revPBE gives a free-standing 2D crystal of PbSe (in-plane uniaxial ε = -0.5%, ⊥ shortest lattice translation) (remark: doubtful) a reciprocal of the direction-averaged inverse hole effective mass of 0.122 m₀.
RPBE gives monoclinic PtNi7Si8 in Cm a DOS within ~0.4 eV of E_F of 0.299 states/eV per atom.
GW (G0W0@PBE) gives rhombohedral GeSe a computed minimum vertical band gap of 0.579 eV. In the lab, GeSe (orthorhombic layered, Pnma) shows a smallest direct gap of 1.21 eV (300 K, photoreflectance).
PBEsol gives monoclinic CoNi2Cu in C2/m ((001) in-plane biaxial strain of +2%) a mean atomic volume of 10.8 Å³ per atom.
r²SCAN gives a sheet of WSSe (+0.8% biaxial strain in its plane) a min. optical phonon freq. at Γ (imag. as negative) of 201.8 cm^-1.
SevenNet-l3i5 (machine-learned potential) predicts that defect chalcopyrite ZnGa2S4 in I-4 has a mean atomic volume of 21.6 Å³ per atom.
WC predicts that goethite (HFeO2) in Pnma (+3% biaxial strain in the (010) plane, other dimensions held) has a computed bandgap energy of 0.42 eV.
PET-OMat-S (machine-learned potential) predicts that orthorhombic InGaAs2 in Aem2 (-1% axial strain in the [001] direction) has a mean atomic volume of 26.5 Å³ per atom.